DFT results

PBEsol gives Zr$_{3}$Hf$_{3}$Ge$_{2}$Si (P$\bar{6}$2m, hexagonal) an elastic stiffness constant C$_{33}$ of 199.3 GPa, an elastic stiffness constant C$_{44}$ of 94.97 GPa, a maximum phonon frequency at Γ (simulation cell) of 421.1 cm^-1, a Poisson's ratio (Hill) of 0.252, a longitudinal wave speed c$_{L}$ in a polycrystal of 5.123 km/s and a v$_{t}$ (polycrystal) of 2.951 km/s.
HSE06 gives ordered Mg$_{0.75}$Zn$_{0.25}$S$_{0.25}$Te$_{0.75}$ (R3m, rhombohedral) a min. optical phonon freq. at Γ (imag. as negative) of 61.45 cm^-1.
PET-OMat-S (machine-learned potential) gives HfNb2N (P4/nmm) (remark: without LO-TO splitting) a highest-frequency Γ mode without LO–TO splitting of 518 cm^-1.
r2SCAN predicts that body-centered cubic niobium metal has a density of states within about 0.2 eV of the Fermi energy of 1.471 states/eV per atom, a ⟨v$_{F}$⟩ of 5.784 10⁵ m/s, a direction-averaged Drude plasma frequency of 9.283 eV and a (ρλ)_avg over directions of 3.954 10⁻¹⁶ Ω m². Experimentally, Nb (Im-3m) has a plasma energy of 7.91 eV (from infrared Drude fit, optical) and a product of resistivity and mean free path of 3.7 10⁻¹⁶ Ω m² (the empirical constant of Goodman and Kuhn).
r2SCAN gives Zn$_{2}$TiSnO$_{6}$ (R3, rhombohedral) a static k value of 19.3.
PBEsol predicts that ScZrN$_{2}$ (R$\bar{3}$m, rhombohedral) has a density of states within about 0.2 eV of the Fermi energy of 0.241 states/eV per atom, a ⟨v$_{F}$⟩ of 8.138 10⁵ m/s, a G$_{VRH}$ of 174.7 GPa, a VRH-averaged elastic modulus E of 421.7 GPa, an elastic stiffness constant C$_{11}$ of 471.2 GPa and an elastic stiffness constant C$_{12}$ of 117.5 GPa.
HSE06 gives rutile SnO2 (P42/mnm) (-3.6% biaxial strain in the (100) plane, other dimensions held) an average nearest-neighbor distance of 2.013 Å, a minimum first-shell distance around Sn of 2.013 Å and a maximum first-shell Sn–neighbour separation r$_{max}$ of 2.013 Å.
LDA predicts that ordered VS$_{1.5}$Se$_{0.5}$ (Pm, monoclinic) has a theoretical band gap of 0.00 eV.
PET-OMAD-S (machine-learned potential) predicts that RbMgScCl$_{6}$ (P312, trigonal) has a formation energy of -2.09 eV/atom.
PET-OMat-S (machine-learned potential) predicts that Ti$_{3}$ZnAl$_{3}$Si$_{2}$ (P$\bar{6}$2m, hexagonal) has a formation energy of -0.41 eV/atom.
PET-OMat-S (machine-learned potential) gives ordered LiBa$_{0.5}$Ca$_{0.5}$Bi (P$\bar{3}$m1, trigonal) a min. optical phonon freq. at Γ (imag. as negative) of 58.32 cm^-1, a direction-averaged lattice contribution to the thermal conductivity at 300 K of 2.175 W/mK, a κ$_{L}$ (⊥ c, 300 K) of 2.383 W/mK, a phonon thermal conductivity along the c-axis at 300 K of 1.760 W/mK and a κ$_{l}$,avg (300 K, no isotope scattering) of 2.184 W/mK.
PBEsol+D3(BJ) predicts that fluorine (F) (Cmce, orthorhombic) (remark: doubtful: it relaxed to a cell whose proportions differ from the given one's by over 8%; without LO-TO splitting) has a highest-frequency Γ mode without LO–TO splitting of 934 cm^-1.
vdW-DF3-opt2 gives InAl$_{2}$NAs$_{2}$ (P3m1, trigonal) ((0001) in-plane biaxial strain of +1.5%) a theoretical band gap of 0.00 eV.
HSE06 predicts that ordered MoSi$_{0.5}$Ge$_{1.5}$ (Amm2, orthorhombic) (remark: without LO-TO splitting) has a highest-frequency Γ mode without LO–TO splitting of 355 cm^-1.
r2SCAN+D3(BJ) gives ZnY$_{2}$F$_{8}$ (C2/m, monoclinic) an atomic volume of 13.0 Å3/atom.
r2SCAN gives WAl$_{2}$ (Cmcm, orthorhombic) a lattice parameter a of 3.707 Å, a b-axis lattice constant of 13.19 Å, a c lattice constant of 3.680 Å, a density of 8.775 g/cm3, an average nearest-neighbor distance of 2.618 Å and a minimum first-shell distance around W of 2.634 Å.
r2SCAN gives TiTaNb$_{2}$Mo$_{4}$ (R$\bar{3}$m, rhombohedral) (with the lattice vectors of TiTaW$_{2}$Mo$_{4}$) an electrical resistivity at 300 K of 11.2 micro-ohm cm.
r2SCAN gives WInO$_{4}$ (Cmmm, orthorhombic) a density of states within about 0.2 eV of the Fermi energy of 0.183 states/eV per atom.
PET-OMat-S (machine-learned potential) gives Ca$_{3}$CoC$_{4}$ (C2/m, monoclinic) (remark: doubtful: it relaxed to a cell whose proportions differ from the given one's by over 8%) a bulk modulus of 70 GPa.
r2SCAN+D3(BJ) predicts that ScHfTaO6 (P42nm) has a theoretical band gap of 3.99 eV.
r2SCAN+D3(BJ)-ATM gives Rb$_{3}$Sc$_{3}$Te$_{4}$Se$_{2}$ (C2/m, monoclinic) (remark: doubtful) an average electron effective mass of 0.68 m0.
r2SCAN gives MgPb$_{4}$Se$_{3}$S$_{2}$ (Immm, orthorhombic) (remark: doubtful: the cell and its end members may not have kept one structure) a MgPb$_{4}$S$_{5}$–MgPb$_{4}$Se$_{5}$ mixing energy (Immm endmembers as reference) of 10.85 meV/atom.
HSEsol+SOC gives Pb$_{3}$GeS$_{4}$ (R$\bar{3}$m, rhombohedral) a theoretical band gap of 0.21 eV.
HSE06 gives CaTe3 (Aea2) a theoretical smallest direct gap of 0.405 eV.
ωB97X predicts that LuH$_{2}$Se$_{2}$Cl (P2$_{1}$/m, monoclinic) has a theoretical band gap of 7.39 eV.
LAK predicts that VGaRu$_{2}$ (P4/mmm, tetragonal) has a density of states within about 0.2 eV of the Fermi energy of 0.312 states/eV per atom and a ⟨v$_{F}$⟩ of 3.695 10⁵ m/s.
PBEsol gives Li4RaSb2 (R-3m) an elastic stiffness constant C$_{13}$ of 9.72 GPa, an elastic stiffness constant C$_{33}$ of 68.78 GPa, an elastic stiffness constant C$_{44}$ of 17.08 GPa, a Poisson's ratio (Hill) of 0.196, a longitudinal wave speed c$_{L}$ in a polycrystal of 3.577 km/s and a v$_{t}$ (polycrystal) of 2.200 km/s.
PBEsol predicts that CaIn$_{2}$Si$_{2}$ (P$\bar{3}$m1, trigonal) has a formation energy of -0.16 eV/atom.
LDA predicts that InAl$_{6}$P$_{6}$As (R3m, rhombohedral) has an atomic volume of 21.0 Å3/atom.
PET-OMat-S+D3(BJ) (machine-learned potential) gives α-quartz silicon dioxide (P3$_{2}$21, trigonal) (uniaxial strain ε = +1.5% along [0001]) a direction-averaged lattice contribution to the thermal conductivity at 300 K of 6.949 W/mK, a κ$_{L}$ (⊥ c, 300 K) of 5.122 W/mK, a phonon thermal conductivity along the c-axis at 300 K of 10.60 W/mK and a κ$_{l}$,avg (300 K, no isotope scattering) of 6.966 W/mK. Experiment gives unstrained SiO2 (quartz, P3121) a thermal conductivity of 8.8 W/(m K) (soil mineral component). Experiment gives unstrained SiO2 (α-quartz, P3121) a thermal conductivity of 6.5 W/(m K) (single crystal, in the basal plane) and a thermal conductivity of 8.8 W/(m K) (single crystal, along c, 350 K).
PET-OMat-S (machine-learned potential) gives ordered Hg$_{0.5}$Cd$_{0.5}$S$_{0.5}$Se$_{0.5}$ (P6$_{3}$mc, hexagonal) an atomic volume of 28.4 Å3/atom.
HSE06 gives InAlSb2 (R3m) a theoretical band gap of 1.03 eV.